First-principles data

[r2SCAN meta-GGA] HfNiRhAu (space group Pmmm): g(E_F) = 0.14 per eV per atom
[r2SCAN shifted to the HSE06 gap] BeP2 (space group P21/c): calculated optical absorption onset relative to E_g = 0.31 eV, photon energy at which the direct absorption coefficient reaches 10 μm⁻¹ = 3.56 eV, direct optical absorption coefficient α at λ = 589 nm = 1.9 per μm, theoretical maximum power conversion efficiency of a 0.5 μm thick solar cell from direct absorption = 17.3 %
[r2SCAN meta-GGA] CrRh2Ir (space group Amm2): average Bader charge of Cr = 1.06 e, average Bader charge of Rh = -0.26 e, average Bader charge of Ir = -0.53 e
[r2SCAN meta-GGA] Pb3V2O8 (space group P21/c): volume = 15.5 Å³/atom [experiment: Pb3V2O8 (R-3m): volume 16.27 Å³/atom (diffraction)]